## tetragonal FePt$_2$Ni$_9$ [P4/mmm], ε_[001] = -1%, uniaxial
PET-OMat-S (machine-learned potential) results
cell volume per atom: 12 Å3/atom

## monoclinic Nb$_3$W$_4$ [Cm]
PET-OMat-S (machine-learned potential) results
cell volume per atom: 17 Å3/atom

## monoclinic W$_2$Mo$_2$Se$_3$Te$_5$ [Pm], biaxially strained by -0.75% in the (001) plane
PBE+D3(BJ) results
cell volume per atom: 23 Å3/atom

## rhombohedral AlW$_3$ [R-3m]
GGA-PBEsol results
cell volume per atom: 15 Å3/atom

## Ag2Cu2Al [R3m], +1.6% biaxial strain in the (0001) plane
GGA-PBEsol results
cell volume per atom: 15 Å3/atom

## low-temperature 2H-barium manganite
MACE-MPA-0 (machine-learned potential) results
cell volume per atom: 15 Å3/atom
expt.: volume 13.46 Å³/atom (diffraction)

## Cs2Ga2Br3F3 [R3m]
LDA results
cell volume per atom: 24 Å3/atom

## monoclinic Zr$_2$NbV$_2$Re [C2/m], biaxially strained by +1.5% in the (010) plane
GGA-PBE results
cell volume per atom: 18 Å3/atom

## tetragonal TaNiAl$_2$ [I4/mmm]
r²SCAN results
cell volume per atom: 15 Å3/atom

## MoNi3Ge2Si2 [Pm]
GGA-PBE results
cell volume per atom: 14 Å3/atom

## trigonal SnSiC$_2$ [P3m1]
LDA results
cell volume per atom: 13 Å3/atom

## orthorhombic Ge$_5$Si [Imm2]
r²SCAN results
cell volume per atom: 22 Å3/atom

## MoMnO4 [Cmmm]
GGA-PBEsol results
cell volume per atom: 10 Å3/atom
expt.: MoMnO4 (C2/m): volume 14.23 Å³/atom (diffraction)

## WNbS4 [P-6m2], -1% biaxial strain in the (0001) plane
GFN1-xTB (tight binding) results
cell volume per atom: 17 Å3/atom

## orthorhombic VWN$_2$ [Pmm2], ε_[001] = -2.4%, uniaxial
PET-OMat-S (machine-learned potential) results
cell volume per atom: 9 Å3/atom

## rhombohedral SnAl$_2$HfO$_6$ [R3]
MACE-MPA-0 (machine-learned potential) results
cell volume per atom: 11 Å3/atom